Calculated properties

| compound | space group | case | theory | remark | result | experiment |
|---|---|---|---|---|---|---|
| B2 LuAu | Pm-3m | +1% biaxial strain in the (001) plane | r2SCAN | doubtful | strain component in the direction normal to (001) -1.723 % | - |
| α-Sn | Fd-3m | - | r2SCAN | - | DOS near EF (about ±0.2 eV) 0.030 states/eV per atom; Voigt–Reuss–Hill shear modulus 24.87 GPa; polycrystalline Young's modulus (Hill) 62.67 GPa; elastic stiffness coefficient c11 67.24 GPa; elastic stiffness coefficient c12 31.67 GPa; elastic stiffness coefficient c44 31.13 GPa | C11 70 GPa (inelastic neutron scattering data), C12 29.3 GPa (semiconducting form), C44 36 GPa (gray tin (α), single crystal); Sn (I41/amd): Young's modulus 55 GPa (298 K); Sn (tetragonal, I41/amd): shear modulus 18.4 GPa |
| Ni2AuSn | P42/mmc, tetragonal | - | r2SCAN | - | calculated band gap 0.0 eV | - |
| L12 Ni3Fe | - | -4.5% isotropic strain within the (001) plane | LDA | - | total DOS at the Fermi energy 0.786 states/eV per atom; Fermi-surface average of vF 3.024 10⁵ m/s; spin polarization ratio near the Fermi energy -59.73 %; largest on-site spin moment 2.752 Bohr magnetons | unstrained Ni3Fe (Cu3Au type (L1_2), Pm-3m): ordered moment 2.97 μB (for Fe, 298 K, neutron diffraction and magnetization) |
| Mg3Sb2P4 | P-43m, cubic | - | PBEsol | without LO-TO splitting | highest phonon wavenumber at q = 0 (without LO–TO splitting) 310 cm-1 | - |
| AgNbCl6 | - | nanosheet, at the lattice parameters of NaNbCl6 | PBEsol | - | conduction band minimum below the vacuum level 5.3 eV | - |
| epsilon-InSe | - | - | HSE06@PBE | - | calculated band gap 0.9 eV | band gap 1.31 eV (4 K, near-band-edge photoluminescence peak) |
| Si4C3Ge | P3m1, trigonal | - | rVV10 | - | DOS near EF (about ±0.2 eV) 0.211 states/eV per atom | - |